Simulation summary

compound, symmetry, theory, volume [Å³ per atom], experiment
Hf2InP, P63/mmc, r²SCAN+rVV10, 20.3, -
Ni, -, DFT-r2SCAN, 10.5, volume = 10.94 Å³/atom (diffraction)